Calculated properties

1. CY2 [R-3m]: DFT-r2SCAN θD from elastic constants 302.1 K
2. RuSn2 [P4/mmm]: DFT-r2SCAN θD from elastic constants 293.6 K
3. InTe4Zr2 [P2/m]: DFT-PBEsol θD from elastic constants 183.2 K
4. ordered In0.25Al0.75As0.25Sb0.75 [Pmm2], in the InAl3PSb3 lattice: DFT-r2SCAN θD from elastic constants 283.5 K
5. GeIr [P63/mmc]: MACE-MPA-0 (machine-learned potential) θD from elastic constants 259.8 K; vs observed: GeIr (orthorhombic MnP-type, Pnma): Debye temperature 158 K (ceramic, calorimetric, low-temperature specific heat fit below 6 K)
6. Be3ZnS2Te2 [P3m1]: DFT-PBEsol θD from elastic constants 367.2 K
7. HfPt4ScSi2 [Amm2]: DFT-PBEsol θD from elastic constants 332.5 K
8. HKSe [P21/m]: PBE0 (remark: doubtful: it relaxed to a cell whose proportions differ from the given one's by over 8%) θD from elastic constants 164.5 K
9. FeGaNiTi [F-43m]: DFT-PBEsol (remark: not the ground state) θD from elastic constants 419.6 K
10. Cu2CaSiSSe3 [Cm]: DFT-PBEsol θD from elastic constants 217.2 K, hole effective mass mh* harmonically averaged over directions 0.649 m0
11. CuHf6Mo [Pmmm], in the Ti6MoCu lattice: DFT-r2SCAN θD from elastic constants 301.5 K
12. Ga3AlP3As [Pmm2]: PET-MAD-S 1.6 (machine-learned potential) θD from elastic constants 408.3 K
13. BiNbO4 [Cmcm]: PET-MAD-S 1.6 (machine-learned potential) θD from elastic constants 265.1 K
14. C4Si3Ta [Amm2]: DFT-r2SCAN θD from elastic constants 688.2 K
15. V10Cr [C2/m]: DFT-r2SCAN θD from elastic constants 299.3 K
16. Mg5Sc3 [Cmmm]: DFT-PBEsol θD from elastic constants 397.9 K
17. CdGa2Ti [P4/mmm]: WC θD from elastic constants 353.6 K
18. ordered Ge1.5Si0.5C [Cm]: GFN1-xTB (tight binding) θD from elastic constants 461.2 K
19. LaNiPt2 [P4/mmm]: DFT-PBEsol θD from elastic constants 261.8 K
20. MgCd4S4Se [Imm2]: DFT-PBEsol θD from elastic constants 222.0 K
21. NbMo [C2/m]: DFT-r2SCAN θD from elastic constants 377.8 K; vs observed: Nb0.5Mo0.5 (alloy, bcc, Im-3m): Debye temperature 380 K (calorimetric)
22. LuNi2TaO6 [R3]: DFT-PBEsol θD from elastic constants 411.4 K
23. YNbO4 [I41/amd]: DFT-PBEsol θD from elastic constants 413.4 K
24. MoPt3 [Pmmm]: MEAM (force field) θD from elastic constants 259.4 K
25. ordered BaCuCrTe0.5S2.5 [Pm]: DFT-PBEsol θD from elastic constants 298.5 K
26. AlCdLiTe3 [Cm]: DFT-PBEsol θD from elastic constants 172.3 K
27. Co3NP [Cmcm]: DFT-r2SCAN θD from elastic constants 592.7 K
28. Ni2Ru3 [Immm]: DFT-PBEsol θD from elastic constants 513.6 K
29. Cu2Se3Si [Cc]: DFT-r2SCAN θD from elastic constants 298.7 K
30. As2VW [Pmc21]: DFT-PBEsol θD from elastic constants 406.7 K
31. Ga3BAs4 [Cm]: SevenNet-l3i5+D3(BJ) (machine-learned potential) θD from elastic constants 279.4 K
32. MgNi2Ta [P4/mmm]: DFT-PBEsol θD from elastic constants 329.5 K